| Formula | Space group | Case | Functional | Remark | Result | experiment |
|---|---|---|---|---|---|---|
| rutile magnesium fluoride | - | - | PET-OMAD-S (machine-learned potential) | - | frequency of the lowest Γ-point optical mode (negative values denote imaginary frequencies) -31.96 cm-1 | - |
| cubic Li2O (lithium oxide) | Fm-3m | at 10 GPa | DFT (PBEsol) | - | unit-cell edge length a 4.438 Å; theoretical density 2.270 g cm⁻³; average nearest-neighbor distance 1.922 Å; shortest Li–X distance (X in the first shell) 1.922 Å; d_max from Li to its first coordination shell 1.922 Å; relative volume variation -9.330 % | Li2O (Fm-3m) at ambient pressure: density 2.01 g/cm³ (288 to 293 K); Li2O (antifluorite, Fm-3m) at ambient pressure: a = 4.628 Å |
| NaNCO | R3m | +2% biaxial strain in the (0001) plane | DFT (PBEsol) | - | atomic volume 14.7 Å³/atom | unstrained NaNCO (R3m): volume 13.93 Å³/atom (diffraction) |
| magnesium aluminate spinel | - | - | rigid-ion Morse (force field) | - | v_L (polycrystal) 9.395 km s⁻¹; transverse sound velocity v_t of the polycrystalline aggregate 4.718 km s⁻¹; elastic-constant Debye temperature T_D 746.7 K | longitudinal speed of sound 9730 m/s (spinel, polycrystal), transverse speed of sound 5.522 km/s (spinel, single crystal, 298 K, natural spinel disordered by heat treatment, isotropic average from single-crystal elastic constants, resonant ultrasound), Debye temperature 863 K (298 K, from elastic constants) |
| hexagonal YSi2 (yttrium disilicide) | P6/mmm | - | PET-OMAD-S (machine-learned potential) | - | frequency of the lowest Γ-point optical mode (negative values denote imaginary frequencies) 173.9 cm-1 | - |
| tetragonal NbSiAs | P4/nmm | -2.4% biaxial strain in the (001) plane | DFT (PBEsol) | doubtful: the k-mesh, or the interpolation on it, may be too coarse | electron-phonon resistivity at 300 K 28.6 uOhm cm | unstrained NbSiAs (P4/nmm): resistivity 410 μΩ cm (300 K) |
| TiGeSb | P4/nmm | - | PET-OMat-S (machine-learned potential) | - | atomic volume 19.1 Å³/atom | volume 18.76 Å³/atom (295 K, diffraction) |
| zinc-blende CdSe | F-43m | -0.8% biaxial strain in the (001) plane | PBEsol on HSE06 bands + SOC | - | direction-averaged μ_e at 300 K 766.2 cm²/(V s); directionally averaged electron mobility in the plane of the applied strain at T = 300 K 767.8 cm²/(V s); 300 K electron mobility, perpendicular to the plane of strain 762.9 cm²/(V s); isotropically averaged hole mobility (T = 300 K) 53.20 cm²/(V s); 300 K average hole mobility in the plane of the applied strain 56.23 cm²/(V s); μ_p normal to the strained plane at 300 K 47.14 cm²/(V s) | unstrained CdSe (zincblende, F-43m): hole mobility 10 cm²/(V s) (intrinsic); unstrained CdSe (β, F-43m): electron mobility 500 cm²/(V s) (single crystal, 300 K, largest measured, nearly pure) |
| rock-salt TiN | Fm-3m | - | DFT-LDA | - | electronic density of states near the Fermi level (within about 0.4 eV) 0.397 states/eV per atom | - |
| bcc tantalum | - | - | DFT (PBEsol) | - | electronic density of states near the Fermi level (within about 0.4 eV) 1.273 states/eV per atom; Hill shear modulus 68.47 GPa; aggregate Young's modulus Y (VRH) 185.2 GPa; C11 286.5 GPa; C12 171.1 GPa; C44 76.74 GPa | shear modulus 69.3 GPa (300 K, Hill average of single-crystal elastic constants), Young's modulus 185.7 GPa (isotropic), C11 260.9 GPa (single crystal, 298 K), C12 160.9 GPa (single crystal, 298 K, ultrasonic pulse superposition), C44 82 GPa (bcc, 300 K, adiabatic) |
| zinc-blende boron phosphide | - | +3% biaxial strain in the (001) plane | GFN1-xTB (tight binding) | - | strain energy 21.57 meV/atom; average in-plane stress (tensile positive) 9.234 GPa | - |
| CsCl-type PdCu | - | - | DFT (PBEsol) | without LO-TO splitting | maximum zone-center phonon frequency (no LO-TO splitting) 223 cm-1 | - |